Computed values

1. PtRhNiAl3 (space group Cmmm): r2SCAN calculated band gap 0.0 eV
2. Ni7Ge (space group Pmm2): PBEsol+DMFT highest long-lived on-site d-electron moment in the paramagnetic (PM) phase 0.298 Bohr magnetons, largest instantaneous d-shell moment m_inst 1.040 Bohr magnetons, quasiparticle mass enhancement 1/Z 1.929
3. Nb5Ir4Pd (space group P4/mmm): PBEsol formation energy -0.5 eV per atom
4. ordered MgSi0.5Ge0.5PAs (space group P1), 50% unlike-species pairs, P1 ordering: PET-OMat-S+D3(BJ) (machine-learned potential) formation energy -0.3 eV per atom
5. Mo2VReS8 (space group Imm2), -2.4% (010) biaxial strain: optB88-vdW hole effective mass (harmonic mean over directions) 1.058 m₀
6. C8H7BrO2 (space group P-1), -1% (001) biaxial strain: HSE06+D3(BJ) calculated minimum vertical band gap 3.345 eV
7. NbRu5NiAl5 (space group I-4m2): MS0 atomic volume 13 Å³/atom
8. CsScMnCl6 (space group P312): HSE06 max. atomic spin moment ms 4.581 Bohr magnetons
9. silicon diselenide (SiSe2) (space group C2221): LDA formation energy -0.2 eV per atom [measured: SiSe2 (phase not stated): formation enthalpy -177.6 kJ/mol, or -0.6136 eV/atom (single crystal, 298.15 K, fluorine combustion calorimetry)]
10. lutetium(III) selenide (Lu2Se3) (space group R-3m): rev-vdW-DF2 hole effective mass (harmonic mean over directions) 0.565 m₀, median ħω of optical transitions 4.655 eV
11. ordered Sn0.5Ge0.5O2 (space group Cm): optPBE-vdW (remark: doubtful) hole effective mass (harmonic mean over directions) 8.175 m₀
12. Cd3HgS4 (space group R3m), +1% biaxial strain in the (11-20) plane: r2SCAN atomic volume 26 Å³/atom
13. Pd4Au2Ag3 (space group C2/m): PBEsol lowest Γ-point phonon frequency excluding acoustic modes (imaginary reported as negative) 65.44 1/cm
14. Ti4TaAl5 (space group P4/mmm), -1.6% biaxial strain in the (001) plane: r2SCAN density of states within about 0.2 eV of the Fermi energy 0.690 states/eV per atom, E_strain 5.938 meV per atom, direction-averaged in-plane stress σip (positive for tension) -3.663 GPa
15. PtBr2I2 (space group Cmmm): vdW-DF-cx calculated minimum vertical band gap 0.380 eV
16. NiBiO4 (space group I41md): MACE-MPA-0 (machine-learned potential) atomic volume 12 Å³/atom
17. Ta4RhSn (space group I422): HSE06 calculated band gap 0.0 eV
18. Zr8Ru3Pd (space group P4/mmm): r2SCAN density of states within about 0.4 eV of the Fermi energy 0.819 states/eV per atom, arithmetic mean of the Voigt and Reuss shear moduli 60.64 GPa, Young's modulus (Voigt–Reuss–Hill average) 158.8 GPa, elastic stiffness coefficient c11 252.8 GPa, elastic stiffness coefficient c12 90.26 GPa, elastic stiffness coefficient c13 96.94 GPa
19. Ta4Nb3 (space group I4/mmm): PET-OMat-S (machine-learned potential) atomic volume 18 Å³/atom
20. Cu2Al3 (space group P-3m1), -0.8% biaxial strain in the (10-10) plane: PBEsol+D3 density of states within about 0.2 eV of the Fermi energy 0.250 states/eV per atom
21. Ca2Co2Cu (space group Immm), uud state: PBEsol density of states within about 0.4 eV of the Fermi energy 1.024 states/eV per atom, spin polarisation in the vicinity of the Fermi level -12.23 %, max. atomic spin moment ms 0.979 Bohr magnetons, energy referenced to the solution from a parallel initial spin alignment -7.137 meV per Co atom
22. Sb2Ga2NAs3 (space group P3m1): HSE06 density of states within about 0.2 eV of the Fermi energy 0.151 states/eV per atom
23. C8H5NiS5 (space group P21), at 3 GPa: PBEsol max. atomic spin moment ms 0.336 Bohr magnetons
24. C10H14O4Pt (space group P-1), at 1.5 GPa: r2SCAN+D3(BJ) atomic volume 8 Å³/atom [measured: C10H14O4Pt (P-1) at ambient pressure: volume 9.54 Å³/atom (200 K, diffraction)]
25. AlRuNi2C (space group P4/mmm): MACE-MPA-0 (machine-learned potential) elastic stiffness coefficient c44 53.50 GPa, Poisson's ratio (Voigt–Reuss–Hill average) 0.328, polycrystalline longitudinal sound velocity 6.172 km/s, aggregate shear-wave velocity VS 3.126 km/s, elastic Debye temperature θD 463.0 K
26. MnAl2HfO6 (space group R3): r2SCAN (remark: not the ground state) net magnetic moment μ 0.5 μB per atom
27. TaHgCu (space group P4/nmm): PET-OMat-S (machine-learned potential) atomic volume 18 Å³/atom
28. BaAu2AlSn (space group P4/nmm): r2SCAN atomic volume 25 Å³/atom
29. UBi2O6 (space group P-3m1): r2SCAN electron band mass 3.50 m₀
30. FeRu2 (space group I4/mmm): r2SCAN atomic volume 13 Å³/atom
31. TaCo2 (space group Fd-3m), FM state: OFR2 atomic volume 12 Å³/atom [measured: TaCo2 (Fd-3m): volume 12.59 Å³/atom (diffraction)]
32. AsSbSeTe2 (space group R3m): rVV10 lowest Γ-point phonon frequency excluding acoustic modes (imaginary reported as negative) -30.16 1/cm